Simulation summary

Crystal; Symmetry; System; Theory; Remark; Result; measured
rubidium copper oxide (RbCuO2); Cmcm; -; r2SCAN; -; enthalpy of formation -1.14 eV per atom; -
Y2InSbO7; Imma; at 300 K; r2SCAN; -; "cubic anharmonic force as a percentage of the harmonic force at classical thermal displacements 14; percent of heat-carrying phonon scattering due to four-phonon processes 16; wave-like tunneling share of κL in percent 22"; -
α-LiAlO2; R-3m; electrons; HSE06 + SOC; -; "maximum PF/τ at 300 K 3.1 ×10¹⁰ W/(m K² s); maximum PF/τ at 600 K 8.6 ×10¹⁰ W/(m K² s); maximum PF/τ at 900 K 16 ×10¹⁰ W/(m K² s)"; -
Sn(SeO3)2; Pa-3; -; r2SCAN; -; "Fröhlich polaron constant α of conduction electrons 1.51; binding energy of the electron polaron 101 meV; electron polaron mass 0.57 m_0; average energy of the polar longitudinal-optic modes 66 meV"; -
ordered Hg0.5Zn0.5Te; Cm; -; r²SCAN+rVV10; -; theoretical band gap 0.51 eV; -
CaCuScSeS2; Cmcm; -; r2SCAN; -; "ν of the strongest IR band 205 1/cm; intensity of the strongest IR band 1189 km/mol; sum of IR intensities 2987 km/mol; ωLO,max 346 1/cm"; -
Y5Ge4; Cmce; -; r2SCAN; -; "critical temperature Tc (Coulomb pseudopotential μ* = 0.10) 1.7 K; critical temperature Tc (Coulomb pseudopotential μ* = 0.16) 0.53 K"; -
calcium fluoride (CaF2); Pnma; -; r2SCAN; -; mean atomic volume 12.3 Å^3/atom; CaF2 (Fm-3m): volume 13.59 Å³/atom (diffraction)
SrZrGeO5; C2/c; -; r2SCAN; -; "maximum phonon frequency 859 1/cm; arithmetic mean of the phonon frequencies 353 1/cm; Debye temperature ΘD based on the mean phonon frequency ⟨ω⟩ 677 K; max. phononic bandgap width 47 1/cm; energy of zero-point lattice vibrations 65.6 meV/atom; cv at 298 K 0.462 J g⁻¹ K⁻¹"; -
Ba2Mg(BO3)2; R-3m; at 300 K; r2SCAN; -; "cubic anharmonic force as a percentage of the harmonic force at classical thermal displacements 14; percent of heat-carrying phonon scattering due to four-phonon processes 18; wave-like tunneling share of κL in percent 11"; -
NH4GaF4; I4/mcm; -; r²SCAN+rVV10; -; "energy above the convex hull 26 meV/atom; energy of cohesion 3.84 eV per atom; mass per unit volume 3.16 g/cc"; -
LaP5O14; P21/c; -; r2SCAN; -; "maximum phonon frequency 1390 1/cm; ωLO,max at Γ 1390 1/cm; arithmetic mean of the phonon frequencies 534 1/cm; Debye temperature ΘD based on the mean phonon frequency ⟨ω⟩ 1025 K; max. phononic bandgap width 144 1/cm; energy of zero-point lattice vibrations 99.4 meV/atom"; -
antifluorite Mg2C; -; -; r2SCAN; -; "mean Mg on-site force constant 141 N/m; mean C on-site force constant 145 N/m"; -
bismuth indium sulfide (Bi3InS6); R3m; -; r²SCAN and r²SCAN+rVV10; -; "n (E ⊥ c) 3.456; refractive index for light polarized along the c axis 2.735"; -
Ba2Ti6O11N2; Cm; hole carriers; r²SCAN + SOC; -; "maximum PF/τ at 300 K 14 ×10¹⁰ W/(m K² s); maximum PF/τ at 600 K 18 ×10¹⁰ W/(m K² s); maximum PF/τ at 900 K 20 ×10¹⁰ W/(m K² s)"; -
erbium magnesium germanide (Er2MgGe2); P4/mbm; -; r²SCAN + SOC; The undoped crystal's own electrons and holes change the coefficient by 10 μV/K or more up to 10²¹ per cm³ at 300 K, up to 10²¹ at 600 K and up to 10²¹ at 900 K, and the second set's often at heavier doping and lower temperature too. Those values hang on the overlap, and on giving electrons and holes the same relaxation time. r2SCAN can close a real gap. In the DFT code and without spin-orbit coupling, HSE06 gives these bands no gap; "intrinsic thermopower at 300 K 2 μV/K; intrinsic thermopower at 600 K 4 μV/K; intrinsic thermopower at 900 K 6 μV/K"; -